1. Y2Os5P2 in P4/mmm: GGA-PBEsol volume 15.8 Å³ per atom
2. Mo4Nb3Ti2 in I4/mmm, tetragonal: r²SCAN volume 16.4 Å³ per atom
3. CNb2Sn MAX phase in P63/mmc, hexagonal: r²SCAN volume 15.9 Å³ per atom
4. Co3Fe3Si2 in R3m, rhombohedral: r²SCAN volume 10.8 Å³ per atom
5. α-B3BiO6: r²SCAN volume 11.4 Å³ per atom; vs experiment: volume 11.13 Å³/atom (diffraction)
6. MgCd3Se4 in I-42m: r2SCAN+rVV10 volume 27.8 Å³ per atom
7. A15 Nb3Os: r²SCAN volume 17.0 Å³ per atom; vs experiment: volume 16.93 Å³/atom (diffraction)
8. Hf4PdAg in P4/mmm: r²SCAN volume 19.8 Å³ per atom
9. As4GeSnZn2 in I-4, tetragonal: r²SCAN volume 23.9 Å³ per atom
10. IrOSc6Zn in F-43m, cubic: r²SCAN volume 18.1 Å³ per atom
11. InSn3Te4 in P4/mmm: r2SCAN+rVV10 volume 31.2 Å³ per atom
12. F2KO2P in Pnma, orthorhombic: r²SCAN volume 15.4 Å³ per atom; vs experiment: volume 15.87 Å³/atom (diffraction)
13. BaBiRh in C2/m, monoclinic: GGA-PBEsol volume 28.7 Å³ per atom
14. Au7Cs4Sn2 in R-3m, rhombohedral: r²SCAN volume 31.6 Å³ per atom; vs experiment: volume 30.41 Å³/atom (diffraction)
15. Ho6O12W in R-3, rhombohedral: r²SCAN volume 13.2 Å³ per atom; vs experiment: volume 13.48 Å³/atom (diffraction)
16. Al23B50 in P-1, triclinic: r²SCAN volume 8.6 Å³ per atom
17. CFPa in C2/m, monoclinic: rev-vdW-DF2 volume 14.2 Å³ per atom
18. Ag2Mg9Na in I41/amd, tetragonal: r²SCAN volume 23.1 Å³ per atom
19. AlO6Ta2 in Cmmm, orthorhombic: r²SCAN volume 10.7 Å³ per atom
20. Y2In in P63/mmc: revTPSS volume 27.7 Å³ per atom; vs experiment: volume 28.26 Å³/atom (diffraction)
21. rock-salt MnO in Fm-3m: r2SCAN+U volume 10.9 Å³ per atom; vs experiment: volume 10.97 Å³/atom (diffraction)
22. Cd2HgMgSe4 in I-42m, tetragonal: r²SCAN volume 28.3 Å³ per atom
23. CrS6Ti3 in R-3, rhombohedral: r²SCAN volume 17.7 Å³ per atom
24. CaSrZn in Pnma, orthorhombic: r²SCAN volume 34.2 Å³ per atom
25. Ba3Mo2O9 in C2/c: HSEsol volume 13.8 Å³ per atom
26. SbSc6Se4 in Cmcm, orthorhombic: r²SCAN volume 21.4 Å³ per atom
27. As2OS2 in P-1, triclinic: r2SCAN+D4 volume 20.3 Å³ per atom
28. B4CoSc in Pbam, orthorhombic: r²SCAN volume 8.6 Å³ per atom
29. F6PdRb2 in Fm-3m, cubic: r²SCAN volume 17.3 Å³ per atom; vs experiment: volume 17.48 Å³/atom (diffraction)
30. GeSeS in I212121: HSE volume 26.7 Å³ per atom
31. CaInRh in Pnma, orthorhombic: r²SCAN volume 21.8 Å³ per atom
32. C3NSc8 in R-3m, rhombohedral: r²SCAN volume 17.2 Å³ per atom